Simulation summary

| compound | space group | case | method | remark | result |
|---|---|---|---|---|---|
| Ti-Rh-Ga compound Ti6Rh7Ga16 | Fm-3m, No. 225 | - | DFT (r2SCAN) | - | density 8.02 g/cm³; energy above competing phases 65 meV/atom; cohesive energy 4.44 eV/atom; states at Fermi level 0.48 per eV per atom |
| double perovskite CaBa2TeO6 | - | - | HSEsol | - | calculated band gap 5.55 eV |
| La4Ti3O12 | R-3 | - | HSE06 (on a learned potential's structures, which DFT didn't relax again where its forces were small, with any size correction from that potential's own relaxations, and in HSE06's lattice) | here with no correction for the supercell's size | migration barrier for O by vacancies in all three directions, by HSE06 0.80 eV |
| barium zirconium oxide (Ba4Zr3O10) | I4/mmm, No. 139 | - | an estimate of Ce³⁺'s light (PBEsol ΔSCF and a learned potential's force constants) | - | estimated Stokes shift of Ce³⁺ 0.34 eV; estimated width of each of Ce³⁺'s two emission bands at 300 K 239 meV |
| Ti-W-Ga compound Ti2WGa | P4/mmm, No. 123 | - | DFT (r2SCAN) | - | shear modulus 78 GPa; Young's modulus 200 GPa |
| gadolinium scandium oxide (GdScO2) | R-3m, No. 166 | - | DFT (r2SCAN) | - | largest atomic moment 7.02 μB; magnetisation 0.00 T; size of the spin polarisation at Fermi level 0.00 %; lead of parallel spins over the best other order -28 meV per magnetic atom |
| Pr3Cu4Si4 | Immm | (121) surface | RPBE | - | adsorption energy of H by RPBE -0.398 eV |
| tungsten aluminum silicide (W3Al2Si4) | C2, No. 5 | (201) slab | DFT (r2SCAN) | - | surface energy 2.28 J/m2 |